First-principles data

formula  space group  system  functional  remark  result  experiment
Ba1 Be1 Ca1 Sb2  No. 36  (100)-plane biaxial strain: +1.6%  r²SCAN  without LO-TO splitting  highest Γ-point phonon frequency 348 1/cm  -
ScTeH  P-6m2  -  PBE0  -  theoretical band gap 1.83 eV  -
C1 Ge2 Mg3 N6  No. 12  -  DFT-LDA  -  directionally averaged hole effective mass (harmonic mean) 0.959 m₀  -
Hf1 S6 Sn1 Zr1  No. 8  -  PET-MAD-S 1.6+D3(BJ) (machine-learned potential)  -  average volume per atom 22.7 Å³ per atom  -
Al1 Ga2 N4 Sc1  No. 156  -4.5% (0001) biaxial strain, out-of-plane dimension fixed  r²SCAN  -  ⟨d_NN⟩ 1.892 Å; shortest N–neighbor distance in the first coordination shell 1.837 Å; longest N bond length in the first coordination shell 2.089 Å  -
AgPd  P3m1  -  r²SCAN  -  phonon contribution to the basal-plane electrical resistivity at 300 K 5.601 μΩ·cm; phonon contribution to the c-axis resistivity at 300 K 5.798 μΩ·cm; electron-phonon mass enhancement parameter λ 0.172; conduction-electron mean free path at 300 K 22.16 nm  -
Pt1 S6 Sn1 Ti1  No. 146  (0001)-plane biaxial strain: +2.4%  SevenNet-0+D3(BJ) (machine-learned potential)  doubtful: it relaxed to a cell whose proportions differ from the given one's by over 8%; without LO-TO splitting  highest Γ-point phonon frequency 321 1/cm  -
Rh3Cu  P4/mmm  -  rev-vdW-DF2  without LO-TO splitting  highest Γ-point phonon frequency 254 1/cm  -
TaWV2S8  Pmm2  -  HSE06+D3(BJ)  -  heat of formation -1.13 eV/atom  -
In3 Ni2  No. 164  (11-20)-plane biaxial strain: +2%  r²SCAN  without LO-TO splitting  highest Γ-point phonon frequency 199 1/cm  -
B2 Co1 Ir2 Sc1  No. 66  (010)-plane biaxial strain: +1%  GAM  -  average volume per atom 12.1 Å³ per atom  -
Au1 Cd1 Ge2 La1  No. 119  -  r²SCAN  -  ρ 9.046 g cm⁻³; ⟨d_NN⟩ 2.743 Å; a 4.390 Å; cell length c 11.31 Å; ⟨d_NN⟩ (Cd site, 4-fold coordination) 2.710 Å  -
Ca2Cu4SeS3  Cm  -  HSE  -  theoretical band gap 2.18 eV  -
Br3 H3 S3 Ti2 Zr1  No. 8  -  PET-OMat-S+D3(BJ) (machine-learned potential)  -  heat of formation -1.20 eV/atom  -
MgMoN2  P63/mmc  +1% uniaxial strain along [0001]  GGA-PBEsol  without LO-TO splitting  highest Γ-point phonon frequency 772 1/cm  -
Co1 Ta5  No. 65  -  HSEsol  -  average volume per atom 16.6 Å³ per atom  -
Al3 Pt1 Ru2  No. 65  -  HSE  doubtful: it includes the strain energy of another functional's geometry  heat of formation -1.10 eV/atom  -
Ca2 S4 Th1  No. 65  -4.5% strain along [001], no Poisson relaxation  GGA-PBEsol  -  strain energy E_s 18.15 meV per atom; uniaxial stress (tension positive) -4.995 GPa  -
As1 Ca1 Pt1  No. 187  using the LaPtAs cell parameters  HSE  -  theoretical band gap 0.00 eV  unstrained As1 Ca1 Pt1 (I41md): band gap 0 eV (a metal, no gap)
F8 Ti3 Zr1  No. 160  -  PET-MAD-S 1.6+D3(BJ) (machine-learned potential)  -  C44 2.67 GPa; max. Γ phonon freq. (computed cell) 571.0 1/cm; alloy formation enthalpy from the R3m parent compounds TiF2 and ZrF2 18.20 meV per atom; Poisson's ratio from the Hill-averaged bulk and shear moduli 0.273  -
Al1 Lu1 O8 Ta2  No. 10  using the ScAlTa2O8 cell parameters  HSE  -  ⟨d_NN⟩ 1.943 Å; ⟨d_NN⟩ (Lu site, 6-fold coordination) 2.157 Å  -
N2 Sn1 Sr1  No. 122  -  rev-vdW-DF2  -  average volume per atom 17.4 Å³ per atom  -
VMoN  P4/nmm  -  PET-OMAD-S (machine-learned potential)  -  heat of formation -0.79 eV/atom  -
Bi1 Li1 O1 Se1  No. 129  (001)-plane biaxial strain: -1.5%  SevenNet-l3i5+D3(BJ) (machine-learned potential)  -  strain energy E_s 3.602 meV per atom; mean biaxial stress (tension positive) -2.231 GPa  -